rSCAN run on WSSe, nanosheet, double layer, 180° relative rotation, S facing a hollow of the other layer finished: calculated smallest direct gap = 1.282 eV
PET-OMAD-S (machine-learned potential) run on GaAlIn2Sb4 [Pm], 1/1 superlattice finished: volume = 31.7 Å³/atom
PBE+D3(BJ) run on HfTe2 (hafnium ditelluride), nanosheet finished: lattice constant a = 3.898 Å, mean distance to the nearest neighbour = 2.879 Å, height between the outermost atoms = 3.591 Å
DFT-PBE run on Ta2NbTiSi8 [C222], 1/1 superlattice finished: energy of formation = -0.50 eV/atom
DFT (LDA) run on ScInB2O6 [R32], 2 + 2 superlattice (remark: doubtful: it includes the strain energy of another functional's geometry) finished: energy of formation = -2.82 eV/atom
MACE-MPA-0 (machine-learned potential) run on Cd4TeSSe2 [P3m1], 1 + 1 superlattice finished: volume = 30.8 Å³/atom
DFT-PBEsol run on Hf4Pt2AlGa [Pmmm], 2 + 2 superlattice finished: density of states within about 0.4 eV of the Fermi level = 0.864 states/eV per atom
DFT-r2SCAN run on TiGaAl2Sb2As2 [P-4m2], 2 + 2 superlattice finished: net moment = 0.12 μB/atom
LDA (VWN) run on NiCoGeSi [Pmm2] finished: density of states within about 0.4 eV of the Fermi level = 0.537 states/eV per atom
DFT-PBEsol run on Zr2TaNbC2N2 [Pm], 1 + 1 superlattice finished: mean distance from Nb to its 6 nearest neighbours = 2.231 Å, mean distance from Ta to its 6 nearest neighbours = 2.215 Å
DFT (LDA) run on GeC (germanium carbide), nanosheet, bilayer, one layer rotated by 180°, C directly above Ge finished: ionization energy = 5.24 eV
PET-MAD-S 1.6 (machine-learned potential) run on AlScB2N4 [P3m1], 3/3 superlattice finished: volume = 9.1 Å³/atom
GW (G₀W₀@PBEsol) run on FeSeS [Pmn2_1] finished: calculated band gap = 0.76 eV
HSE06@PBE run on BiSbTe3, nanosheet, two monolayers stacked with a 180° twist, tellurium above deeper-lying tellurium finished: calculated smallest direct gap = 0.815 eV
DFT-r2SCAN run on Ti2ZrHfN4 [Cm], 1/1 superlattice finished: volume = 10.8 Å³/atom
DFT-PBEsol run on VTiMoNbSi4 [Pmm2], 2/2 superlattice finished: energy of formation = -0.40 eV/atom
DFT-PBE run on PtNiGe2 [Pmc21] finished: volume = 15.3 Å³/atom
DFT-r2SCAN run on LuCsS2 [R-3m] finished: energy of formation = -2.09 eV/atom
DFT-r2SCAN run on ZrSSe, sheet, two layers, turned 180°, Se over S (remark: doubtful) finished: electron affinity = 5.21 eV
DFT-r2SCAN run on Sn2CuAu3Sb2 [P2], 2/2 superlattice finished: volume = 22.4 Å³/atom
PBE+D3(BJ) run on PbI2 (lead iodide), nanosheet, parallel bilayer, I-on-I stacking finished: calculated smallest direct gap = 2.629 eV
DFT (LDA) run on PtNiSiGe [P21], 2 + 2 superlattice finished: density = 10.66 g/cm³, mean distance to the nearest neighbour = 2.349 Å, lattice constant a = 5.388 Å, lattice constant b = 5.823 Å, lattice constant c = 7.037 Å, β of the conventional cell = 90.06 °
DFT-PBEsol run on FeCo2BSn [P4/mmm] finished: calculated band gap = 0.00 eV
LAK run on InAlGa2O6 [Pm], 2/2 superlattice (remark: doubtful: it includes the strain energy of another functional's geometry) finished: energy of formation = -2.35 eV/atom
optB86b-vdW run on PdPtSiGe [Pc], 2/2 superlattice (remark: doubtful: it includes the strain energy of another functional's geometry) finished: energy of formation = -0.52 eV/atom
MACE-MPA-0 (machine-learned potential) run on PbSnSTe [Pm], 4/4 superlattice finished: volume = 32.2 Å³/atom
optB88-vdW run on GaS (gallium(II) sulfide), nanosheet finished: electron affinity = 3.91 eV
rigid-ion Morse (force field) run on SnTiO4 [Cmmm], 1/1 superlattice finished: volume = 11.2 Å³/atom
PW91 run on AlRu2Ti [P4/mmm] (remark: doubtful: the average over energy may be far from the value at the Fermi level itself, and can even change the other way) finished: density of states within about 0.4 eV of the Fermi level = 0.561 states/eV per atom
DFT-r2SCAN run on InTe, sheet, two layers, parallel, Te over a hollow (remark: doubtful) finished: electron affinity = 3.92 eV
MACE-MPA-0 (machine-learned potential) run on A15 V3Si [Pm-3n] finished: volume = 12.7 Å³/atom; vs expt.: volume = 13.30 Å³/atom (diffraction)
DFT (LDA) run on TiZrCl8 [P-1], 2/2 superlattice finished: volume = 23.6 Å³/atom